Calculated properties

Crystal, Space group, Method, Remark, Result, experimental value
niobium metal (Nb), Im-3m, DFT (PBEsol), -, bulk modulus B0 184 GPa, bulk modulus 170 GPa
GdAg2, I4/mmm, revPBE+D3, -, volume 20.8 Å^3/atom, volume 21.84 Å³/atom (diffraction)
Nb2CAs MAX phase, -, BEEF-vdW, without LO-TO splitting, top zone-centre optical mode 597 cm^-1, -
Th3Si2, P4/mbm, B3LYP, -, a 7.971 Å; unit-cell parameter c 4.224 Å, "a = 7.835, c = 4.154 Å (diffraction)"
ytterbium monotelluride (YbTe), Fm-3m, revPBE, -, heat of formation -1.51 eV/atom, -
orthorhombic YFO, Pnma, r2SCAN+rVV10, with HSE06's ε∞, highest Γ phonon frequency (with NAC) 696 cm^-1, -
HoPt3, Pm-3m, HSE06+D3, -, heat of formation -1.22 eV/atom, -
γ-titanium monoaluminide, -, BEEF-vdW, -, bulk modulus B0 117 GPa, "TiAl (γ, P4/mmm): bulk modulus 110 GPa (298 K)"